crystal & space group & system & functional & theoretical direct band gap [eV] & measured \\
\hline
SrC2 (strontium acetylide) & I4/mmm & in the CaC2 lattice & HSE06@PBE & 3.214 & - \\
CaSiF6 (calcium fluosilicate) & Fm-3m & - & HSE06@PBE & 9.711 & - \\
ZnSiN2 & R3m & - & HSE06@PBE & 2.223 & - \\
B1 magnesium monoxide & - & - & GW (G0W0 from PBE) & 7.214 & band gap = 7.8 eV (magnesia) \\
zinc blende boron nitride & - & +1% equibiaxial strain in (111) & GW (G0W0 from PBE) & 10.81 & BN (hexagonal (layered), P63/mmc): smallest direct gap = 6.42 eV (film, 300 K, photocurrent excitation spectroscopy) \\
CuAu-ordered Ga2PAs & P-4m2 & - & LDA & 0.902 & GaP0.5As0.5 (alloy, F-43m): smallest direct gap = 2.04 eV (polycrystal, 1e+17 carriers per cm³, 300 K, electroreflectance) \\
In2AlP2Sb & I-4m2 & on the lattice of Ga2AlP2Sb & HSE06@PBE & 1.396 & - \\
MgZnO2 & P-4m2 & +2% biaxial strain in the (100) plane, other dimensions held & SCAN & 2.293 & MgZnO2 (alloy, P63mc): band gap = 4.5 eV (film) \\
anatase titanium(IV) oxide & - & - & vdW-DF-cx & 2.431 & smallest direct gap = 3.98 eV (anatase, experiment quoted from earlier work) \\
AlSb & F-43m & at 4 GPa & GLLB-SC & 3.082 & AlSb (F-43m) at ambient pressure: smallest direct gap = 2.22 eV (300 K, optical) \\
B2 caesium iodide & - & - & GW (G0W0 from PBE) & 5.854 & band gap = 6.2 eV \\
fluorite CdF2 & Fm-3m & at 2.5 GPa & HSE06@PBE & 5.677 & CdF2 (Fm-3m) at ambient pressure: smallest direct gap = 8.7 eV \\